r²SCAN run on tin arsenide (Sn4As3) (space group R-3m), Sb substituting for As (site 1 of 2), substitution level 1/12 finished: energy of substitution = 0.28 eV
r²SCAN run on cobalt nickel silicide (CoNi3Si4) (space group Pm), Ge substituting for Si (site 3 of 4), substitution level 1/16 finished: energy of substitution = 0.58 eV
GGA-PBEsol run on Pt3PdGeSi3 (space group Pm), neutral Pt antisite on the Pd site, 32 atoms/cell finished: density of states N(E) averaged over approximately EF ± 0.4 eV = 0.252 states/eV per atom
GGA-PBEsol run on calcium zinc fluoride (Ca3ZnF8) (space group Pm-3m) finished: harmonic average of the effective mass of holes over crystal directions = 2.919 m₀, highest Gamma-point phonon wavenumber of the calculated cell = 410.3 1/cm
GGA-PBE run on Pt-Au-Sn compound PtAuSn8 (space group C222) finished: V/N = 25.6 Å^3/atom
r2SCAN+rVV10 run on graphite (C) (space group P63/mmc), neutral C interstitial, 48-atom cell, from the pure elements (remark: doubtful: it includes the strain energy of another functional's geometry) finished: formation energy = 7.29 eV
GGA-PBEsol run on SnSi2Ge3 (space group Imm2) (remark: without LO-TO splitting) finished: highest Γ-point phonon frequency = 400 1/cm
r²SCAN run on stannite-type copper manganese tin sulfide finished: density of states N(E) averaged over approximately EF ± 0.4 eV = 0.096 states/eV per atom, spin polarisation in the vicinity of the Fermi level = 35.58 %, largest local magnetic moment (spin contribution) = 4.019 Bohr magnetons [expt.: ordered moment 4.28 μB (for Mn, at 2 K, by neutron diffraction, on a single crystal)]
r²SCAN run on barium titanium niobium oxide (Ba2TiNbO6) (space group P4/mmm) finished: V/N = 13.3 Å^3/atom
GGA-PBEsol run on Sc3Sb3Se2STe6, sheet (remark: doubtful) finished: electron affinity χ = 3.50 eV
DFT-LDA run on ZrSeTe (space group P3m1), two-dimensional (2D) nanosheet, 4-layer slab (remark: doubtful) finished: work function = 5.17 eV
GGA-PBEsol run on NbWTe2Se2, two-dimensional (2D) nanosheet finished: work function = 4.99 eV